Simulation summary

AuPt (P4/mmm, tetragonal), (110) surface, slab thickness = 11.9 Å
functional: GGA-PBEsol
electronic DOS in a window of about ±0.2 eV centered on the Fermi energy: 0.917 states/eV per atom

InAl2Sb3 (I-4m2, tetragonal)
functional: r²SCAN
E_f: -0.2 eV atom⁻¹

tetrataenite (NiFe)
functional: r²SCAN
electronic DOS in a window of about ±0.4 eV centered on the Fermi energy: 0.557 states/eV per atom
spin polarization near the Fermi level: -55.40 %
maximum spin magnetic moment on a single atom: 2.902 Bohr magnetons
experiment: Fe0.5Ni0.5 (alloy, Fm-3m): ordered moment = 2.6 μB (for Fe, neutron diffraction and magnetometry)

Cu7Ni5Al4 (P-43m)
functional: PET-OMat-S (machine-learned potential)
maximum phonon frequency at Γ (simulation cell): 321.0 cm⁻¹
mixing enthalpy with respect to Fm-3m Cu3Al and Fm-3m Ni3Al: -36.94 meV/atom

SiO2 (C2221, orthorhombic), (110) surface, slab thickness = 4.4 Å
functional: HSE06@PBE
IP: 9.7 eV
experiment: SiO2 (amorphous): ionisation energy = 9.4 eV

fcc Pd, (110) surface, slab thickness = 16.4 Å
functional: vdW-DF-C09
vacuum work function: 4.9 eV
experiment: work function = 5.2 eV ((110) face)

ordered Sc0.4In0.4Al0.2N (C2/m, monoclinic)
functional: r²SCAN
a-axis length: 10.59 angstrom
b-axis length: 3.184 angstrom
unit-cell edge length c: 7.773 angstrom
mass density: 6.087 g/cm³
average nearest-neighbor distance: 2.181 angstrom
conventional unit cell angle β: 119.9 degrees

Cd2ZnTe3 (Imm2, orthorhombic), (010) surface, slab thickness = 20.2 Å
functional: RPBE
IP: 5.1 eV